Compound  Space group  System  Method  Remark  Result  experiment
Mo$_{3}$Mn  Cmmm, #65  -  PET-OMat-S (machine-learned potential)  -  formation energy 0.06 eV per atom  -
Ag$_{2}$Sn$_{3}$  P$\bar{3}$m1, #164  -  MACE-MPA-0 (machine-learned potential)  -  formation energy 0.06 eV per atom  -
ordered ZrSSe$_{0.5}$Te$_{0.5}$  P3m1, #156  under biaxial strain of +1.5% in the (0001) plane  r²SCAN+D3(BJ)  -  a 3.821 angstrom; unit cell dimension c 12.29 angstrom; density 4.840 g/cm³; mean NN distance 2.671 angstrom; smallest first-neighbour distance of zirconium 2.597 angstrom; distance from zirconium to the furthest atom in its first coordination sphere 2.902 angstrom  -
MgAgCu$_{2}$  P4/mmm, #123  -  DFT-PBEsol  -  bulk resistivity × MFP, directional mean 7.721 10⁻¹⁶ Ω m²; bulk resistivity × MFP, basal plane 7.617 10⁻¹⁶ Ω m²; ρλ product along [001] 7.939 10⁻¹⁶ Ω m²; isotropic Poisson ratio (VRH) 0.331; polycrystalline longitudinal sound velocity 4.617 km/s; transverse sound velocity v$_{t}$ of the polycrystalline aggregate 2.320 km/s  -
TiPdSi$_{2}$  Pmn2$_{1}$, #31  -  PET-OMat-S (machine-learned potential)  -  formation energy -0.52 eV per atom  -
Ba2Ca2SiGeSe8  Pm  -  DFT-r2SCAN  -  softest optical mode frequency at q = 0 (negative if unstable) -49.70 1/cm  -
TiB$_{3}$  C2/m, #12  -  DFT-r2SCAN  -  electron-phonon coupling constant λ 0.285; average distance an electron travels between collisions at room temperature 14.94 nm  -
TiSiC$_{2}$  R3m, #160  -  DFT-PBEsol  -  softest optical mode frequency at q = 0 (negative if unstable) 64.14 1/cm  -
Ba2Pd3  Immm  -  MACE-MPA-0 (machine-learned potential)  -  Voigt–Reuss–Hill shear modulus 18.78 GPa; Hill Young's modulus E$_{H}$ 49.89 GPa; isotropic Poisson ratio (VRH) 0.328; polycrystalline longitudinal sound velocity 3.152 km/s; transverse sound velocity v$_{t}$ of the polycrystalline aggregate 1.595 km/s; Debye temperature from elastic constants 178.1 K  -
TaPtSi  P6$_{3}$mc, #186  -  DFT-HSE06  -  atomic volume 15.3 Å³ per atom  -
Y2AlInCl8  P-1  -  r²SCAN+rVV10  -  formation energy -1.99 eV per atom  -
InGa$_{2}$Al$_{3}$Se$_{3}$S$_{3}$  P31m, #157  -  MS2  doubtful: it includes the strain energy of another functional's geometry  enthalpy of mixing ΔH$_{mix}$ from the P3m1 end members GaAlSeS and InAlSeS 1.534 meV/atom  -
NbIn$_{2}$  P4/mmm, #123  -  DFT-HSE06  -  formation energy -0.08 eV per atom  -
ordered InP$_{0.6}$As$_{0.4}$  Imm2, #44  -  DFT (LDA)  -  atomic volume 25.6 Å³ per atom  -
zinc silicate phase III  -  +1% (010) biaxial strain, out-of-plane dimension fixed  DFT-r2SCAN  -  ΔE vs. the undeformed cell 1.490 meV/atom; ⟨σ$_{∥}$⟩ (tension positive) 1.917 GPa  -
Fe$_{4}$Ga$_{3}$  I4/mmm, #139  -  PET-OMat-S (machine-learned potential)  -  atomic volume 13.0 Å³ per atom  -
TiAl$_{5}$  Amm2, #38  -  DFT-HSE06  -  atomic volume 16.1 Å³ per atom  -
ordered RbTa$_{0.75}$Nb$_{0.25}$O$_{3}$  Im$\bar{3}$m, #229  -  SevenNet-0 (machine-learned potential)  -  atomic volume 13.6 Å³ per atom  -
c-boron nitride  -  under +2.25% shear between [110] and [001]  LAK  -  theoretical minimum direct band gap 9.298 eV  BN (hexagonal (h-BN), P63/mmc): smallest direct gap 6.45 eV (film, doped, 300 K, photocurrent excitation spectroscopy)
Y$_{2}$MnRe$_{3}$Al$_{4}$C$_{2}$  Fmmm, #69  -  DFT-HSE06  doubtful  theoretical VBM–CBM gap 0.00 eV  -
Fe$_{2}$NiB$_{2}$  P2/m, #10  -  HSE03  -  atomic volume 9.1 Å³ per atom  -
CdZn$_{2}$Se$_{3}$  P3m1, #156  pressure: 4.5 GPa  PET-OMAD-S (machine-learned potential)  -  softest optical mode frequency at q = 0 (negative if unstable) 29.74 1/cm  -
ordered Mg$_{0.5}$Cd$_{0.25}$Hg$_{0.25}$Te  Pm, #6  -  DFT-PBEsol  -  theoretical VBM–CBM gap 0.73 eV  -
TiGe2O6  P-31m  -  RPA@r²SCAN  -  formation energy -2.25 eV per atom  -